{"compound": "pyrochlore Hg2Cu2SF6", "method": "r2SCAN meta-GGA", "nearest-neighbour Cu–F distance [Å]": 2.03, "nearest-neighbour Hg–S distance [Å]": 2.33}
{"compound": "GaNi9Cr2", "space_group": "P4/mmm", "method": "r2SCAN meta-GGA", "DOS(EF) [per eV per atom]": 1.01}
{"compound": "Ni7Sc", "space_group": "P-6m2", "method": "r2SCAN meta-GGA", "L*": 81, "a* (CIELAB colour)": 2, "b* value": 8, "C*": 8}
{"compound": "NaSc(SeO3)2", "space_group": "Pnma", "method": "HSE06 hybrid DFT", "computed smallest direct band-gap energy Eg,dir [eV]": 5.44, "computed energy gap including spin-orbit interaction [eV]": 5.36, "expt.": "optical gap 5.5 eV (298 K, UV-vis diffuse reflectance)"}
{"compound": "Pb2UO5", "space_group": "C2/c", "method": "r2SCAN meta-GGA", "EFG Vzz (Pb) [×10²¹ V/m²]": 14.6, "EFG asymmetry (Pb)": 0.70, "EFG Vzz (U) [×10²¹ V/m²]": 31.3, "EFG asymmetry (U)": 0.42}
{"compound": "Ce4CS3", "space_group": "P2/c", "method": "r2SCAN meta-GGA", "formation enthalpy [eV/atom]": -1.9}
{"compound": "MnNbTa4", "space_group": "P4/mmm", "method": "r2SCAN meta-GGA", "width of the hyperbolic region [eV]": 0.00, "interband ε2 averaged over 800–2500 nm": 39}
{"compound": "LaNiPtSb2", "space_group": "P4/nmm", "method": "r2SCAN meta-GGA", "ħω_p [eV]": 3.89, "RMS Fermi velocity [×10⁵ m/s]": 6.16, "ρ·λ [×10⁻¹⁶ Ω m²]": 21.0, "min. plasma freq. [eV]": 3.23, "maximum plasma frequency [eV]": 4.19, "ρλ along the most favorable axis [×10⁻¹⁶ Ω m²]": 17.8}
{"compound": "Eu2SAt2", "space_group": "R-3m", "method": "r²SCAN+rVV10", "Eu-site μ_spin magnitude (incl. SOC) [Bohr magnetons]": 6.81, "net spin magnetic moment including spin–orbit interaction [μB per formula unit]": 13.97}
{"compound": "Ga2Pt2Na", "space_group": "P4/mbm", "method": "r2SCAN meta-GGA", "N(EF) with SOC [per eV per atom]": 0.26}
{"compound": "HgGeBr2", "space_group": "R3m", "method": "r²SCAN+rVV10", "formation enthalpy [eV/atom]": -0.3}
{"compound": "Ag5PtPd4", "space_group": "P-1", "method": "r2SCAN meta-GGA", "distance between nearest palladium atoms [Å]": 2.75, "nearest-neighbour Pd–Ag distance [Å]": 2.79, "nearest-neighbour Pd–Pt distance [Å]": 2.79, "distance between nearest silver atoms [Å]": 2.82}